Calculated properties

Within LDA, SnSSe (No. 8) is found to have an average electron effective mass of 0.36 m0.
An ultrathin sheet of SiSSe (No. 156) (1-layer slab) was studied in HSE03 (remark: doubtful), where its VBM depth below vacuum equals 5.98 eV.
The (110) surface plane of gallium arsenide (GaAs) (4.0 Å thick) was studied in WC, where its CBM depth below vacuum equals 3.54 eV. Experimentally, it has an electron affinity of 4 eV (zinc blende, single crystal, (110) face, cleaved in UHV).
tetragonal zircon BiVO4 was studied in PBE, where its D_calc equals 6.066 g cm⁻³, its average distance from each atom to its closest neighbor equals 1.845 angstrom, its unit-cell parameter a equals 7.398 angstrom, its c equals 6.481 angstrom and its mean nearest-neighbour (NN) distance of bismuth for a coordination number of 8 equals 2.472 angstrom. Measurements on it find a density of 6.25 g/cm³ (dreyerite, X-ray) and a = 7.3, c = 6.457 Å (powder).
Sn2Ge2Te3Se (Cm) was studied in MACE-MPA-0 (machine-learned potential), where its Hill shear modulus equals 12.77 GPa, its aggregate Young's modulus Y (VRH) equals 32.97 GPa, its maximum zone-centre vibrational frequency of the computational cell equals 159.0 1/cm, its Poisson's ratio (Hill) equals 0.291, its longitudinal sound velocity vl (polycrystalline) equals 2.708 km s⁻¹ and its polycrystalline transverse sound velocity equals 1.470 km s⁻¹.
Cd2SeTe (100) (No. 129) (6.3 Å thick) was studied in PBEsol (remark: doubtful), where its electronic DOS in a window of about ±0.2 eV centered on the Fermi energy equals 0.365 states/eV per atom.
Within r2SCAN, Cd2SSe (11-20) (No. 156) (4.2 Å thick) is found to have a VBM depth below vacuum of 6.28 eV.
sodium barium bismuth phosphide (Na3Ba3BiP2) (No. 174) was studied in r2SCAN, where its polycrystalline transverse sound velocity equals 2.129 km s⁻¹ and its Debye temperature from elastic wave velocities equals 222.7 K.
Ag2PdSn (Pmn21) was studied in PBEsol, where its electronic DOS in a window of about ±0.2 eV centered on the Fermi energy equals 0.363 states/eV per atom.
Within MACE-MPA-0 (machine-learned potential), magnesium cadmium zinc oxide (Mg3CdZn2O6) (No. 156) is found to have a formation energy of -2.08 eV per atom.
The (010) surface of SnHfS3 (Pnma) (7.4 Å film) was studied in LDA, where its calculated bandgap energy equals 1.45 eV.
intermetallic YHfZr2 (No. 25) was studied in PBE, where its volume per atom equals 25.0 Å3/atom.